rock salt tantalum(IV) carbide [Fm-3m] by DFT (PBE) → a-axis lattice constant 4.479 Å, mass density 14.27 g/cm³, average nearest-neighbor distance 2.239 Å, average distance between Ta and its 6 nearest neighbours 2.239 Å; vs expt.: a = 4.446 Å (NaCl type (B1)), density 14.3 g/cm³ (face-centred cubic)
Zr2W2C3 [R3m], V_C^0 center (site 1 of 3), 28-atom supercell by DFT (r2SCAN) → average outward movement of the atoms coordinating the defect site 0.014 Å, maximum displacement of a host atom from its unrelaxed position 0.043 Å
NiCoS2(10-10) [P-3m1], 11.6 Å thick film by DFT (PBE) (remark: doubtful: it includes the strain energy of another functional's geometry) → E_surf 0.36 J/m²
protactinium dicarbide(001) [I4/mmm], 6.1 Å thick film by DFT (r2SCAN) → mean density of states in a window of roughly ±0.2 eV centred on EF 1.302 states/eV per atom
InGaAlP3 [P3m1] by WC → hole conductivity effective mass (directional harmonic mean) 0.216 m₀
Ti4C3N [Pm-3m], Cl substituting for C, 1 in 12 by DFT-LDA (remark: doubtful: it includes the strain energy of another functional's geometry) → energy of substitution 0.62 eV
Ti2Ag [I4/mmm] by DFT (PBE) → formation energy from the elements -0.07 eV per atom; vs expt.: formation enthalpy -6.901 kJ/mol, or -0.02384 eV/atom (powder, direct synthesis calorimetry)
KLaTi2O6 [P4/mmm], Ca_K center, substituted fraction x = 1/4 by DFT-LDA → calculated largest spacing between adjacent energy levels near the Fermi level 2.047 eV, calculated gap between the highest occupied and lowest unoccupied levels 0.000 eV